First-principles data

Crystal & Space group & Case & Method & Remark & Result & experiment \\
\hline
L12 NbRh$_3$ & - & - & PET-OMat-S (machine-learned potential) & - & volume 14.8 Å³/atom & volume 14.43 Å³/atom (diffraction) \\
S1 Te1 W1 & - & 2D form & RPBE & doubtful & ionization energy 3.74 eV & - \\
Br1 Ge2 N1 & Pmn2$_1$ & - & PBE & doubtful & hole mass (harmonic mean over directions) 0.885 m_e & - \\
Ag2 Al8 Pt1 Ru1 & C2 & - & r2SCAN & doubtful: it includes the strain energy of another functional's geometry & energy of formation -0.21 eV/atom & - \\
MoSi2-type Au2Al & I4/mmm & - & AM05 & - & resistivity times mean free path, ρλ (in the basal plane) 9.831 10⁻¹⁶ Ω m²; resistivity times mean free path, ρλ (along c) 14.12 10⁻¹⁶ Ω m² & - \\
rock salt lead sulfide & - & - & LDA & doubtful: the gap is so narrow that the bands may be crossed or inverted & computed band gap 0.08 eV & band gap 0.41 eV (powder, diffuse reflectance) \\
Sn3S2Se & P-3m1 & on the lattice of Pb3S2Se & PBEsol & without LO-TO splitting & top optical phonon 205 cm-1 & - \\
K3 Ni1 Sn4 & Pmmn & - & PBE & - & volume 35.5 Å³/atom & - \\
ordered In$_{0.5}$GaAl$_{0.5}$O$_3$ & R3 & biaxial ε$_∥$ = -1%, (0001) plane & WC & - & energy relative to the unstrained cell 2.937 meV/atom; mean in-plane stress, positive in tension -4.648 GPa & - \\
LaFe9P5 & P63/mmc & - & PBE & - & largest spin moment on one atom 1.750 μB & - \\
Lu1 O14 Sc5 Ta2 & C2 & biaxial ε$_∥$ = +1.2%, (001) plane & PBEsol & - & computed smallest direct gap 3.394 eV & - \\
ordered ZnS$_{0.5}$Se$_{0.5}$ & R3m & at 3 GPa & HSE06@PBE & - & computed band gap 2.77 eV & - \\
Co4 N1 V4 & Imm2 & uniaxial strain ∥ [010]: -3% & PBEsol & - & net moment 0.14 μB/atom & - \\
Sn3SSe5 & P3m1 & - & PET-OMAD-S (machine-learned potential) & doubtful: it includes the strain energy of another functional's geometry & energy of formation -0.35 eV/atom & - \\
Eu3 Fe1 O1 & Pm$\bar{3}$m & biaxial ε$_∥$ = -1%, (110) plane & PBE & - & density 7.366 g/cm³; mean distance to the nearest neighbour 2.656 Å; shortest distance from Eu to its first shell of neighbours 2.445 Å; longest distance from Eu to its first shell of neighbours 2.466 Å; strain normal to the (110) plane 0.714 % & - \\
Co1 Cu1 & Cmmm & - & SevenNet-0 (machine-learned potential) & - & energy of formation 0.17 eV/atom & - \\